DFT results

With HSE06, we obtain for the (100) surface plane of FeRh₂Co [I4̄m2] (thickness t = 3.6 Å) a net spin moment of 2.0 μB per atom.

Calculations on the (100) surface plane of AgHg₂BSe₄ [I4̄] (thickness t = 14.4 Å) with r2SCAN yield an average nearest-neighbor distance ⟨dNN⟩ of 2.260 Å, a separation of the film's two opposite outermost atomic planes of 14.72 Å and a smallest interatomic separation of 1.964 Å.

Calculations on an isolated sheet of SrThBr₆ with HISS yield a theoretical largest energy gap near the Fermi level of 4.444 eV and a theoretical HOMO-LUMO energy gap ΔEHL of 4.444 eV.

Calculations on Rb₂AcOsO₆ [Fm3̄m] with rMS-RPBEl yield a near-Fermi-level density of states (DOS, window half-width ≈ 0.2 eV) of 0.504 states/eV per atom.

With PBEsol, we obtain for the (110) surface plane of RuPtZnAl [F4̄3m] (thickness t = 17.0 Å) an E_surf of 2.2 J m-2.

Calculations on Bi substituting for Te in Ga4TeSe3 [Pmn21] (1 in 4) with LDA (remark: doubtful: it includes the strain energy of another functional's geometry) yield an energy of substitution of 1.3 eV.

Calculations on Cs₂Ca₂H₂ClF₃ [Fmmm] with HISS yield a hole effective mass (harmonic mean over directions) of 0.992 m_0, an isotropic shear modulus μ (Hill approximation) of 23.09 GPa, a polycrystalline Young's modulus (Hill) of 57.10 GPa, a highest zone-center phonon frequency of the computed cell of 1013 cm⁻¹, a Voigt-Reuss-Hill Poisson ratio ν_VRH of 0.236 and a longitudinal sound speed in the polycrystalline material of 4.400 km s⁻¹.

With r2SCAN, we obtain for the (110) surface plane of MoAs₂ [C2/m] (thickness t = 6.1 Å) a theoretical band gap of 0.0 eV. Experiment gives bulk MoAs2 (C2/m) a band gap of 0 eV (a metal, no gap).

With PBEsol, we obtain for the (001) surface plane of AuInTe₂ [I4̄2m] (thickness t = 6.9 Å) an E_surf of 0.1 J m-2.

Calculations on In_{Sb} (site 2 of 3) in hexagonal Sb₂Te [P3̄m1] (on 1 of 24 sublattice sites) with r2SCAN yield a near-Fermi-level density of states (DOS, window half-width ≈ 0.4 eV) of 0.170 states/eV per atom.

Calculations on TiMo2AlC2 [P63/mmc] with r2SCAN yield a cell length a of 2.987 Å and a lattice constant c of 18.75 Å. When it is measured, a = 2.997, c = 18.661 Å (powder XRD).

With r2SCAN, we obtain for Ge_{V} in CsVCl₆ [F4̄3m] (on 1 of 4 sublattice sites) a cell length a of 10.18 Å, a ⟨d⟩ from the doped site to its 6 NNs of 2.297 Å and a ΔV/V (per-atom volumes) of -0.052 %.

Calculations on the (100) surface of NaAgIn2Te4 [I-42m] (16.0 Å film) with HISS (remark: doubtful: it includes the strain energy of another functional's geometry) yield an E_surf of 0.5 J m-2.

With PBEsol, we obtain for the (010) surface plane of Co₄PdNi [Amm2] (thickness t = 3.8 Å) a near-Fermi-level density of states (DOS, window half-width ≈ 0.2 eV) of 1.231 states/eV per atom, a spin polarization P close to the Fermi level of -72.84 % and a maximum spin magnetic moment on a single atom of 2.017 μ_B.

With r2SCAN+D3(BJ), we obtain for Sb4As2Te3S [Cm] an average S nearest-neighbor distance of 2.446 Å and an average Te nearest-neighbor distance of 2.804 Å.

With PBEsol, we obtain for V_{Al}[0] (site 2 of 3) in Ti₂Zn₃Al₃ [Pmmm] (supercell size: 32 atoms) (remark: doubtful: the average over energy may be far from the value at the Fermi level itself, and can even change the other way) a near-Fermi-level density of states (DOS, window half-width ≈ 0.4 eV) of 0.447 states/eV per atom.